Computed values

1. CrRu₃ in Imm2, #44: DFT (r2SCAN) elastic constant (C44) 143 GPa, elastic constant (C55) 158 GPa, elastic constant (C66) 136 GPa
2. CuInSe2 in P-4m2: r2SCAN+rVV10 bulk over shear modulus 2.85, longitudinal sound speed 4.07 km/s, transverse sound speed 1.99 km/s, mean sound speed 2.23 km/s, Debye temperature 230 K, minimum lattice thermal conductivity 0.54 W/(m K) [measured: CuInSe2 (I-42d): longitudinal speed of sound = 4.143 km/s (polycrystal, 295 K, ultrasonic pulse-echo), mean speed of sound = 2.338 km/s, Debye temperature = 243.7 K (polycrystal, from elastic constants, pulse-echo overlap sound velocities); CuInSe2 (diamond-like, I-42d): transverse speed of sound = 2.1 km/s (literature experiment)]
3. Mg₂CoIn₃ in P6₃/mmc, #194: DFT (r2SCAN) net magnetic moment 0.00 μB per atom
4. arsenopyrite-type RuSbTe in P2₁/c, #14: r2SCAN shifted to the HSE06 gap calculated onset above band gap 0.40 eV, onset of direct absorption at 10 per μm 1.64 eV, direct absorption at 589 nm 28 per μm, efficiency of an ideal solar cell 0.5 μm thick by direct absorption 22.5 %
5. Fe₃Ir in Immm, #71: DFT (r2SCAN) reflectance (450 nm) 51 %, reflectance (550 nm) 54 %, reflectance (633 nm) 56 %, reflectance (650 nm) 56 %
6. Ce3Sn in Pm-3m: DFT (r2SCAN) electrons per atom (filled shells, Ce 5d) 2.3, band centre from the Fermi level (filled shells, Ce 5d) -1.50 eV, electrons per atom (filled shells, Ce 4f) 1.2, band centre from the Fermi level (filled shells, Ce 4f) -0.42 eV, electrons per atom (filled shells, Sn 5s) 1.3, band centre from the Fermi level (filled shells, Sn 5s) -7.27 eV
7. C3H4BrN3O3Pb in Pna21: r2SCAN+rVV10 elastic constant (C11) 40.5 GPa, elastic constant (C12) 21.9 GPa, elastic constant (C13) 28.2 GPa, elastic constant (C22) 24.3 GPa, elastic constant (C23) 19.4 GPa, elastic constant (C33) 49.3 GPa
8. SiSeS in Cmmm, #65: r2SCAN+rVV10 mean electron effective mass 0.34 electron masses
9. SrSn₅Cl₁₂ in C2/m, #12: r2SCAN+rVV10 volume 29.4 Å³ per atom
10. ZnFe2(SeO3)4 in Pc: r2SCAN+U electron density of states mass 19 m_e, effective density of conduction states at 300 K 2.1e+21 per cm³, distance to the next conduction band of its spin 0.00 eV, hole mass 6.2 m_e, hole density of states mass 6.7 m_e, effective density of valence states at 300 K 4.3e+20 per cm³
11. Sr₃Fe₂N₄ in Pnna, #52: DFT (r2SCAN) electron density of states mass 12 m_e, effective density of conduction states at 300 K 1e+21 per cm³, distance to the next conduction band of its spin 0.00 eV, hole mass 2.4 m_e, hole density of states mass 3.3 m_e, effective density of valence states at 300 K 1.5e+20 per cm³
12. NiZnGe in I4/mmm, #139: DFT (r2SCAN) reflectance (450 nm) 46 %, reflectance (550 nm) 54 %, reflectance (633 nm) 66 %, reflectance (650 nm) 64 %